First-principles data

MoNaO$_2$ (P6$_3$mc, no. 186) by r2SCAN+U → mean atomic volume 12 A^3/atom
CoGe$_2$NaO$_6$ (C2/m, no. 12) by DFT (r2SCAN) → mean atomic volume 12 A^3/atom
Co$_2$La$_3$NbO$_9$ (P2$_1$/c, no. 14) by r2SCAN+U → mean atomic volume 13 A^3/atom
TbOs4B4 (P42/n) by r2SCAN+rVV10 → mean atomic volume 12 A^3/atom
L12 Fe3Al (Pm-3m) by DFT (r2SCAN) → mean atomic volume 12 A^3/atom
Ca4ZnGa3 (Pmm2) by DFT (r2SCAN) → mean atomic volume 26 A^3/atom
Ni8Cu (I4/mmm) by DFT (r2SCAN) → mean atomic volume 11 A^3/atom
CuO$_4$Re (P3$_1$21, no. 152) by r2SCAN+U → mean atomic volume 17 A^3/atom
P$_4$Si$_3$ (C2/m, no. 12) by DFT (r2SCAN) → mean atomic volume 24 A^3/atom
MnPt$_2$Si$_2$Ti (Pmn2$_1$, no. 31) by DFT (r2SCAN) → mean atomic volume 15 A^3/atom
spinel CdAl2S4 (Fd-3m) by r2SCAN+rVV10 → mean atomic volume 19 A^3/atom [measured: CdAl2S4 (I-4): volume 22.82 Å³/atom (diffraction)]
O$_4$SbSc (I4$_1$md, no. 109) by DFT (r2SCAN) → mean atomic volume 12 A^3/atom